Ba2PtTe (space group R-3m) / r2SCAN+rVV10 (remark: without LO-TO splitting) / highest phonon wavenumber at q = 0 (without LO–TO splitting): 119 1/cm
LiBe₂F₅ (space group #4) / r2SCAN+rVV10 (remark: without LO-TO splitting) / highest phonon wavenumber at q = 0 (without LO–TO splitting): 1032 1/cm
LiBeSb (space group #216) / HSE06 hybrid DFT (remark: without LO-TO splitting) / highest phonon wavenumber at q = 0 (without LO–TO splitting): 468 1/cm
Na₂TiO₃ (space group #15) / r2SCAN meta-GGA (remark: without LO-TO splitting) / highest phonon wavenumber at q = 0 (without LO–TO splitting): 801 1/cm
RaCaPb₂F₈ (space group #123) / r2SCAN meta-GGA (remark: without LO-TO splitting) / highest phonon wavenumber at q = 0 (without LO–TO splitting): 350 1/cm
NaCuTa2N4 (space group P-3m1) / r2SCAN meta-GGA (remark: without LO-TO splitting) / highest phonon wavenumber at q = 0 (without LO–TO splitting): 768 1/cm
CeBiO3(IO3) (space group Pca21) / r2SCAN+D4 (remark: without LO-TO splitting) / highest phonon wavenumber at q = 0 (without LO–TO splitting): 777 1/cm
Na₅Ge(PO₄)₃ (space group #155) / r2SCAN meta-GGA (remark: without LO-TO splitting) / highest phonon wavenumber at q = 0 (without LO–TO splitting): 1178 1/cm
TaO(AsO4) (space group Pnma) / r2SCAN meta-GGA (remark: without LO-TO splitting) / highest phonon wavenumber at q = 0 (without LO–TO splitting): 1026 1/cm
3R-AgRhO₂ / r2SCAN+rVV10 (remark: without LO-TO splitting) / highest phonon wavenumber at q = 0 (without LO–TO splitting): 624 1/cm
La₄O₂N₂Se (space group #160) / r2SCAN meta-GGA (remark: without LO-TO splitting) / highest phonon wavenumber at q = 0 (without LO–TO splitting): 469 1/cm
NaZrNSe (space group Pmmn) / r2SCAN+rVV10 (remark: without LO-TO splitting) / highest phonon wavenumber at q = 0 (without LO–TO splitting): 594 1/cm
NaBiP₂Se₆ (space group #4) / r2SCAN meta-GGA (remark: without LO-TO splitting) / highest phonon wavenumber at q = 0 (without LO–TO splitting): 507 1/cm
K₃LiAu₂P₂ (space group #12) / r2SCAN+rVV10 (remark: without LO-TO splitting) / highest phonon wavenumber at q = 0 (without LO–TO splitting): 515 1/cm
NaSbF6 (space group R-3) / r2SCAN meta-GGA (remark: without LO-TO splitting) / highest phonon wavenumber at q = 0 (without LO–TO splitting): 647 1/cm
cubic Lu₂Ge₂O₇ / r2SCAN meta-GGA (remark: without LO-TO splitting) / highest phonon wavenumber at q = 0 (without LO–TO splitting): 784 1/cm
LiB₃O₅ (space group #122) / r2SCAN+rVV10 (remark: without LO-TO splitting) / highest phonon wavenumber at q = 0 (without LO–TO splitting): 1501 1/cm
double perovskite Ca₃WO₆ / HSE06 hybrid DFT (remark: without LO-TO splitting) / highest phonon wavenumber at q = 0 (without LO–TO splitting): 830 1/cm [experiment: highest zone-centre phonon 811 cm⁻¹ (powder, Raman)]
Ruddlesden–Popper Sr₃Ti₂O₇ (space group #139) / r2SCAN meta-GGA (remark: without LO-TO splitting) / highest phonon wavenumber at q = 0 (without LO–TO splitting): 689 1/cm
NbO₂(ClO₂) (space group #4) / r2SCAN+rVV10 (remark: without LO-TO splitting) / highest phonon wavenumber at q = 0 (without LO–TO splitting): 930 1/cm
BiTaO₄ (space group #15) / r2SCAN meta-GGA (remark: without LO-TO splitting) / highest phonon wavenumber at q = 0 (without LO–TO splitting): 902 1/cm
Tl2MgF4 (space group I4/mmm) / r2SCAN meta-GGA (remark: without LO-TO splitting) / highest phonon wavenumber at q = 0 (without LO–TO splitting): 462 1/cm
K₃BC₂N₂ (space group #139) / r2SCAN+rVV10 (remark: without LO-TO splitting) / highest phonon wavenumber at q = 0 (without LO–TO splitting): 1882 1/cm
KNaLuF₅ (space group #40) / r2SCAN+rVV10 (remark: without LO-TO splitting) / highest phonon wavenumber at q = 0 (without LO–TO splitting): 489 1/cm
SbPO₄ (space group #8) / HSE06 hybrid DFT (remark: without LO-TO splitting) / highest phonon wavenumber at q = 0 (without LO–TO splitting): 1064 1/cm [experiment: SbPO4 (monoclinic layered, P21/m): highest zone-centre phonon 1053 cm⁻¹ (powder, 300 K, Raman scattering)]
NaBeSnF₇ (space group #14) / r2SCAN+rVV10 (remark: without LO-TO splitting) / highest phonon wavenumber at q = 0 (without LO–TO splitting): 986 1/cm
KBaTiTaO6 (space group R3m) / r2SCAN meta-GGA (remark: without LO-TO splitting) / highest phonon wavenumber at q = 0 (without LO–TO splitting): 848 1/cm
Ca₂PbSnSe₄ (space group #65) / r2SCAN+rVV10 (remark: without LO-TO splitting) / highest phonon wavenumber at q = 0 (without LO–TO splitting): 215 1/cm
Cs₃YF₆ (space group #139) / r2SCAN+rVV10 (remark: without LO-TO splitting) / highest phonon wavenumber at q = 0 (without LO–TO splitting): 504 1/cm
K₂UO₄ (space group #139) / r2SCAN+rVV10 (remark: without LO-TO splitting) / highest phonon wavenumber at q = 0 (without LO–TO splitting): 692 1/cm
InAl₂As₃ (space group #44) / r2SCAN+rVV10 (remark: without LO-TO splitting) / highest phonon wavenumber at q = 0 (without LO–TO splitting): 359 1/cm
BaBr₂Cl₄ (space group #139) / r2SCAN meta-GGA (remark: without LO-TO splitting) / highest phonon wavenumber at q = 0 (without LO–TO splitting): 284 1/cm